DFT results

When GaSe in #194 is calculated with MACE-MPA-0 (machine-learned potential), the volume is 22 Å³/atom. In experiments on GaSe (P-6m2), the volume is 24.14 Å³/atom (diffraction).

When the (010) GeSiO4 surface in #65 (15.3 Å thin film) is calculated with PBEsol, the electron affinity is 5.4 eV.

When the (11-20) rhombohedral SnCdO3 surface (8.2 Å thin film) is calculated with revPBE, the electron affinity is 5.2 eV.

We ran RPBE on the (11-20) Pb2SeTe surface in #166 (9.0 Å thin film) and found that its ionization energy is 4.7 eV.